First-principles data

compound & space group & case & theory & volume [Å³/atom] & lab value \\
\hline
ZrNiCuAl intermetallic & F-43m, #216 & -0.75% biaxial strain in the (001) plane & rev-vdW-DF2 & 14.5 & - \\
Ag4SnSb (silver tin antimonide) & P4mm, #99 & - & PBEsol & 20.0 & - \\
CaZnSn intermetallic & F-43m, #216 & - & WC & 23.9 & CaZnSn (P63mc): volume 23.86 Å³/atom (diffraction) \\
Cd2GeSiAs4 & I-4 & at 3 GPa & LDA & 22.8 & - \\
Ba2Sr2P2O & I4/mmm, #139 & - & PBEsol & 27.6 & - \\
Li2ZnBr4 (lithium zinc bromide) & I-4, #82 & - & PBEsol & 26.4 & Li2ZnBr4 (Pnma): volume 24.79 Å³/atom (diffraction) \\
NiGaO3 & P63/mmc & +0.5% biaxial strain in the (11-20) plane & r2SCAN & 9.9 & - \\
Y2Fe4Si3Ge & Amm2, #38 & +2.4% biaxial strain in the (001) plane & HSE06 & 15.4 & - \\